As measured, Cu3SbSe4 (I-42m) has a formation enthalpy of -178.6 kJ/mol (298 K, EMF). When Cu3SbSe4 in I-42m is calculated with SCAN, the enthalpy of formation is -0.20 eV per atom.
Experimentally, Mn2P2O7 (C2/m) has a refractive index of 1.695 (at 589 nm). We ran HSE06 on thortveitite-type Mn2P2O7 in C2/m (on the r2SCAN+D3 structure) (remark: on the structure from r²SCAN+D3, of the electrons alone, at long wavelengths) and found that its optical refractive index is 1.71 and its n_max − n_min is 0.0268.
When CePO4 (P21/c) is measured, the shear modulus is 58 GPa (polycrystal) and the Young's modulus is 150 GPa (polycrystal). When monazite CePO4 is calculated with PBE+D3, the effective isotropic shear modulus μ is 51.9 GPa, the isotropic modulus of elasticity E is 135 GPa, the isotropic transverse contraction ratio is 0.299, the elastic stiffness coefficient c11 is 240 GPa, the elastic stiffness coefficient c12 is 69.9 GPa and the elastic stiffness coefficient c13 is 68.8 GPa.
In experiments on CoPdO2 (R-3m), a = 2.831, c = 17.746 Å (delafossite 3R, hexagonal setting, powder X-ray diffraction). We ran r2SCAN+U on delafossite CoPdO2 in R-3m and found that its lattice parameter along the a axis is 2.829 Å and its lattice parameter c is 17.764 Å.
In experiments on RbF (Fm-3m), the zone-centre TO phonon is 160 cm⁻¹ (far-infrared spectroscopy). When B1 RbF is calculated with PET-OMAD, harmonic, on a structure that the potential relaxed and DFT didn't, the zone-center TO phonon frequency is 147 cm-1.
We ran PBEsol on D03 Fe3Ga in #225 and found that its elastic stiffness coefficient c33 is 238 GPa, its elastic stiffness coefficient c44 is 154 GPa and its elastic stiffness coefficient c66 is 154 GPa.
Measurements on Rh (Fm-3m) find a shear modulus of 150 GPa (298 K), a Young's modulus of 378 GPa (fcc, 293 K, dynamic), a Poisson's ratio of 0.27, a C11 of 412.6 GPa (single crystal, 300 K) and a C12 of 194 GPa (single crystal). When Rh is calculated with SCAN, the effective isotropic shear modulus μ is 171 GPa, the isotropic modulus of elasticity E is 430 GPa, the isotropic transverse contraction ratio is 0.256, the elastic stiffness coefficient c11 is 469 GPa, the elastic stiffness coefficient c12 is 206 GPa and the elastic stiffness coefficient c13 is 206 GPa.
In experiments on ZrSiO4 (I41/amd), the electronic permittivity is 3.84 (zircon, at optical frequencies, approximate). When zircon-type ZrSiO4 (at the r2SCAN+D4 geometry) is calculated with r²SCAN, the optical permittivity ε_opt is 3.87.
Measurements on SnTe (Fm-3m) find a C44 of 9.69 GPa (298 K). When rock-salt SnTe is calculated with r2SCAN0, the elastic stiffness coefficient c33 is 133 GPa, the elastic stiffness coefficient c44 is 19.6 GPa and the elastic stiffness coefficient c66 is 19.6 GPa.
When Nowotny–Juza LiZnP is calculated with optB86b-vdW, the calculated Eg^dir is 1.56 eV.
Measurements on Li4GeS4 (Pnma) find a = 14.034, b = 7.755, c = 6.15 Å (diffraction, on the paper's own axes). When thio-LISICON Li4GeS4 is calculated with PBE, the lattice parameter along the a axis is 14.121 Å, the cell parameter along the b axis is 7.789 Å and the lattice parameter c is 6.210 Å.
Measurements on BN (F-43m) find a highest zone-centre phonon of 1054 cm⁻¹. When BN in F-43m is calculated with PBEsol (remark: without LO-TO splitting), the ω_max(Γ) is 1047 cm-1.
In experiments on BaTiO3 (Pm-3m), the band gap is 3.41 eV (thermal gap from high-temperature equilibrium conductivity (above 600 C), conductivity minimum vs PO2). When cubic BaTiO3 in Pm-3m is calculated with HSE06, the calculated Eg is 3.25 eV.
When cubic BaZrO3 in Pm-3m is calculated with BEEF-vdW, the K0 is 147 GPa.
As measured, MgB2 (P6/mmm) has a shear modulus of 115.3 GPa (ceramic, resonant ultrasound spectroscopy), a Young's modulus of 385 GPa (single crystal, 60 mN load, inclusion grains in sintered sample, nanoindentation) and a Poisson's ratio of 0.181 (ceramic, resonant ultrasound spectroscopy). We ran rVV10 on AlB2-type MgB2 in P6/mmm and found that its effective isotropic shear modulus μ is 116 GPa, its isotropic modulus of elasticity E is 275 GPa, its isotropic transverse contraction ratio is 0.188, its elastic stiffness coefficient c11 is 422 GPa, its elastic stiffness coefficient c12 is 57.1 GPa and its elastic stiffness coefficient c13 is 33.9 GPa.
Experiment gives Ca2AlNbO6 (P21/c) a static permittivity of 30 (dielectric resonator). When double perovskite Ca2AlNbO6 is calculated with r2SCAN+D4, the εs is 22.9.